Calculated properties

SiH<sub>3</sub>I | Quantum ESPRESSO (B86bPBE-XDM) | lattice energy E<sub>latt</sub> 47.8 kJ/mol | molar volume V/n 53.3 cm³/mol
quartz-type BAsO4 (P3121) | r²SCAN | density 4.00 g/cm3 | formation energy with respect to competing phases 30 meV atom⁻¹ | cohesive energy (E<sub>coh</sub>) 5.20 eV/atom [experiment: density 4.004 g/cm³ (high-pressure trigonal, quartz type, calculated from X-ray cell)]
LaOBr (lanthanum oxybromide) (P4/nmm) | r²SCAN | magnetization M 0.00 μB per atom
SnSe:Na ([Na] = 10^19 cm⁻³, growth temperature 400 °C, anion share 1) | HSE (33% exact exchange) | acceptor level above the valence band maximum 0.00300 eV
K2H7F9 (P1) | HSE06 | calculated bandgap energy 9.41 eV
B3 beryllium telluride | r²SCAN | formation energy -0.47 eV/atom
MoSi<sub>2</sub> (molybdenum disilicide) (Fddd) | r²SCAN | calculated bandgap energy 0.00 eV
hBN co-doped with C (B sites (-1,0), (1,1) and N sites (0,0), (1,0)), O (N site (0,-1)) and Be (B site (0,-1)) at (−1, −1)% applied strain | ΔSCF with r2SCAN | ΔE (ground state → triplet) 2.02 eV
(11-20) NbSBr surface (R3m) | the study of adsorption in HSE06+D4 (starting from r2SCAN's structures) | CO adsorption energy (HSE06+D4) -1.14 eV
ThTeF<sub>2</sub> (Pmmn), gap: HSE06, wavelength: 589, thickness: 500 | PBE with spin-orbit coupling, by independent particles and with the shift to HSE06's gap, where absorption reaches 1 per μm (remark: by direct transitions alone, 0.09 eV above the indirect gap) | photon energy at α = 1 × 10⁴ cm⁻¹ including spin-orbit coupling (SOC) 1.94 eV
MgNi<sub>2</sub>Ga (Fm-3m) | r²SCAN | formation energy -0.31 eV/atom
(150) LaNiSi<sub>2</sub> surface (Cmcm), spin polarisation off | r²SCAN | surface formation energy 1.35 J/m^2
C40 niobium digermanide | r²SCAN | density 8.15 g/cm3 | formation energy with respect to competing phases -33 meV atom⁻¹ | cohesive energy (E<sub>coh</sub>) 5.06 eV/atom | density of states at the Fermi level 0.47 per eV per atom [experiment: density 8.295 g/cm³ (CrSi2 type, X-ray density)]
(103) Th<sub>2</sub>O<sub>2</sub>Te surface (I4/mmm) | r²SCAN | work function φ 2.79 eV
(001) Tl<sub>3</sub>SeBr surface (Pnma) | HSE06, with the vacuum from r2SCAN+rVV10 | IP_HSE06 4.17 eV | hybrid-functional (HSE06) electron affinity at the most stable facet 3.04 eV
CdZnSeS (P3m1) | DD-RSH-CAM with spin-orbit coupling | calculated bandgap energy 2.79 eV [experiment: Cd0.5Zn0.5S0.5Se0.5 (wurtzite, P63mc): band gap 2.45 eV (film, 300 K, optical transmission)]
Ba3S4I2 (C2/c) | r2SCAN+rVV10 | cell volume per atom 33.0 Å3/atom
ZnSeO<sub>3</sub> (zinc selenite) (Pnma) | r²SCAN | formation energy -1.15 eV/atom [experiment: ZnSeO3 (β): formation enthalpy -652.7 kJ/mol (single crystal, 298.15 K, solution calorimetry)]
LaPtSi2 (Cmcm) | r²SCAN | density 8.23 g/cm3 | formation energy with respect to competing phases -23 meV atom⁻¹ | cohesive energy (E<sub>coh</sub>) 5.84 eV/atom | density of states at the Fermi level 0.33 per eV per atom
KSrAl<sub>5</sub>Ge (P4/nmm) | r2SCAN+rVV10 | cell volume per atom 23.3 Å3/atom
NaLi<sub>3</sub>Cl<sub>4</sub> (Pm-3m) | r²SCAN | cell volume per atom 18.2 Å3/atom
Ga-doped (10^19.9 cm⁻³) GeSi with x_Si = 50% and a growth temperature of 900 °C | VASP (PBEsol) | log10 of the free hole concentration p in cm⁻³ 19.90 | solid solubility as log10(atoms/cm³) 20.68 | dopant chemical potential relative to saturation -0.366 eV
beta-vanadyl phosphate | r2SCAN+rVV10 | cell volume per atom 11.6 Å3/atom [experiment: volume 11.87 Å³/atom (diffraction)]
+0.9%-strained GaInSb<sub>2</sub> | PBEsol | formation energy relative to the binaries 15.6 meV atom⁻¹